DFT results

| Formula | Space group | Case | observed | Functional | Result |
|---|---|---|---|---|---|
| wurtzite zinc sulphide | P63mc, hexagonal | [11-20] axis strained uniaxially by +0.8% | unstrained ZnS (P63mc): volume = 19.81 Å³/atom (diffraction) | Stillinger-Weber (force field) | atomic volume 19.8 Å3/atom |
| ordered InP0.2As0.8 | R3m, rhombohedral | - | - | r²SCAN | computed min. direct gap 0.277 eV |
| ZrTi4N5 | C2/m | -3% uniaxial strain along [010] | - | LDA | computed band gap 0.00 eV |
| ordered Sn0.25Ge0.25Si0.5O2 | Pmmm, orthorhombic | +3% equibiaxial strain in (001) | - | PBE0@PBE | computed band gap 3.93 eV |
| SiO2 | C2 | - | SiO2 (P3221): volume = 13.03 Å³/atom (diffraction) | GGA-PBE | atomic volume 17.5 Å3/atom |
| Ga3Y | Pm-3m, cubic | cell parameters taken from YAl3 | - | r²SCAN | near-Fermi-level density of states (DOS, window half-width ≈ 0.2 eV) 0.414 states/eV per atom; shear modulus (VRH average) 42.56 GPa; Hill-averaged Young's modulus 107.1 GPa; elastic constant C11 133.7 GPa; elastic constant C12 44.11 GPa; elastic constant C44 41.13 GPa |
| MoO9W2 | Cmmm, orthorhombic | 5 GPa | - | GGA-PBE | atomic volume 14.9 Å3/atom |
| Ca3Cl3P perovskite | - | cell parameters taken from Ca3AsCl3 | - | HSE06@PBE | computed band gap 2.95 eV |